PBEsol run on MnWSb2 (P-3m1) (remark: doubtful) finished: spin polarization ratio near the Fermi energy = -15.11 %
vdW-DF-C09 run on NiAs-type TiS, uniaxial strain ∥ [11-20]: +1.5% (remark: without LO-TO splitting) finished: highest Γ-point phonon frequency = 358 1/cm
PET-OMAD-S (machine-learned potential) run on Hf2W3N5 (R-3m) finished: E_form = -0.73 eV/atom
LDA run on orthorhombic InAlAsP (Pmm2), cell parameters taken from InGaAsP finished: wavenumber of the lowest-lying optical phonon at the Brillouin zone centre (negative if imaginary) = 78.82 1/cm
PBE+D3(BJ) run on trigonal In3GaSe4 (P3m1), (0001)-plane biaxial strain: +2% (remark: doubtful: the gap is so narrow that the bands may be crossed or inverted) finished: calculated bandgap = 0.05 eV
PBE0@PBE run on orthorhombic Ga3AlP3As (Amm2), uniaxial strain ∥ [100]: +1.2% finished: calculated lowest direct bandgap = 2.656 eV
WC run on GeIn2Te4, sheet, +1.5% biaxial strain in its plane finished: vacuum work function = 5.06 eV
PBEsol run on alpha-Si3N4 (P31c), -3.6% biaxial strain in the (0001) plane finished: calculated bandgap = 5.13 eV; vs experiment: unstrained Si3N4 (P31c): optical gap 5.6 eV (powder, diffuse reflectance edge)